{"compound": "orthorhombic RhAsTe", "space_group": "Pca21", "method": "r2SCAN", "remark": "doubtful: two programs disagree under PBEsol", "average electron effective mass [m0]": 1.17}
{"compound": "monoclinic BiSbTe2I2", "space_group": "Pm", "method": "RS-DDH", "calculated energy band gap [eV]": 1.47}
{"compound": "rhombohedral BaCdO2", "space_group": "R-3m", "method": "r2SCAN", "enthalpy of formation [eV atom⁻¹]": -1.92}
{"compound": "SrAgSi3", "space_group": "I4mm", "method": "HSE06", "bulk modulus K [GPa]": 76}
{"compound": "tetragonal Ag2Pd2SnSb", "space_group": "P4mm", "method": "PBEsol", "enthalpy of formation [eV atom⁻¹]": -0.23}
{"compound": "tetragonal RhCuAl6", "space_group": "P4/mmm", "method": "MACE-MPA-0 (machine-learned potential)", "enthalpy of formation [eV atom⁻¹]": -0.28}
{"compound": "cubic Co3Si", "space_group": "Pm-3m", "system": "-0.75% biaxial strain in the (111) plane", "method": "HSE06", "calculated energy band gap [eV]": 0.00, "experiment": "unstrained Co3Si (phase not stated): band gap = 0 eV (metallic, no gap)"}
{"compound": "monoclinic SrBi2O4", "space_group": "C2/m", "method": "LAK", "remark": "doubtful: it includes the strain energy of another functional's geometry", "enthalpy of formation [eV atom⁻¹]": -1.89}
{"compound": "MgCdHg2Se4", "space_group": "I-42m", "system": "-0.8% uniaxial strain along [100]", "method": "r2SCAN", "elastic strain energy [meV atom⁻¹]": 0.131, "uniaxial stress (tension positive) [GPa]": -0.183}
{"compound": "rhombohedral TlNiF6", "space_group": "R-3", "method": "rMS-RPBEl", "DOS within ~0.2 eV of E_F [states/eV per atom]": 0.346, "spin polarization around the Fermi energy [%]": 100, "highest spin moment of any atom [μ_B]": 0.882}
{"compound": "K4H2ClBr", "space_group": "P2/m", "method": "PBEsol+D3", "Debye temperature from elastic wave velocities [K]": 219.8}
{"compound": "trigonal InGa5Bi6", "space_group": "P3m1", "system": "at 8 GPa", "method": "rev-vdW-DF2", "calculated energy band gap [eV]": 0.00}
{"compound": "orthorhombic cobalt digermanide", "space_group": "Cmce", "system": "-0.75% biaxial strain in the (001) plane", "method": "PBEsol", "atomic volume [Å3/atom]": 13.9}
{"compound": "Ba2FeO3", "space_group": "Immm", "method": "HISS", "atomic volume [Å3/atom]": 17.4}
{"compound": "orthorhombic Sn2GeSi", "space_group": "Pmm2", "method": "BLYP", "atomic volume [Å3/atom]": 31.0}
{"compound": "Ga2AlNP2", "space_group": "Imm2", "system": "-3% biaxial strain in the (001) plane", "method": "revPBE0", "calculated energy band gap [eV]": 1.59}
{"compound": "monoclinic CsRb2InBr4", "space_group": "P2/m", "method": "PBEsol", "atomic volume [Å3/atom]": 40.2}
{"compound": "tetragonal BaRh2GeAs", "space_group": "I4mm", "method": "rev-vdW-DF2", "bulk modulus K [GPa]": 74}
{"compound": "monoclinic Ag3CuIn2", "space_group": "Pm", "method": "LDA", "remark": "doubtful", "DOS within ~0.4 eV of E_F [states/eV per atom]": 0.246}
{"compound": "chalcopyrite silver gallium diselenide", "system": "+0.8% uniaxial strain along [110]", "method": "evGW0@r²SCAN", "calculated energy band gap [eV]": 1.37, "experiment": "unstrained AgGaSe2 (I-42d): band gap = 1.83 eV"}
{"compound": "trigonal Ge2In2STe4", "space_group": "P-3m1", "system": "on the lattice of Sn2In2STe4", "method": "rVV10", "softest optical mode frequency at q = 0 (negative if unstable) [cm⁻¹]": -131.5}
{"compound": "monoclinic InPbTe", "space_group": "C2/m", "method": "rVV10", "atomic volume [Å3/atom]": 39.5}
{"compound": "CuV2O6", "space_group": "P-1", "method": "MACE-MPA-0 (machine-learned potential)", "softest optical mode frequency at q = 0 (negative if unstable) [cm⁻¹]": 96.27}
{"compound": "TiIrFeGe", "space_group": "I-4m2", "method": "AM05", "remark": "doubtful: it includes the strain energy of another functional's geometry", "enthalpy of formation [eV atom⁻¹]": -0.57}